We ran r2SCAN+D3(BJ)-ATM on trigonal PdV₂CaO₈ (space group P3̄) and found that its theoretical band gap is 2.2 eV.

When trigonal Zn₄CdMg₃Se₈ (space group P3m1) is calculated with PBEsol, the hole mass (harmonic mean over directions) is 0.395 m_e, the shear modulus (Hill average) is 19.83 GPa, the Young's modulus (Hill average) is 53.14 GPa, the elastic constant C11 is 83.45 GPa and the elastic constant C12 is 43.45 GPa.

When rock-salt ZrN (space group Fm3̄m) is calculated with HISS, the theoretical band gap is 0.0 eV. Experiment gives it a band gap of 0 eV (a metal, no gap).

We ran HSE06 on rhombohedral PtLa₂Ba (space group R3m) and found that its theoretical band gap is 0.0 eV.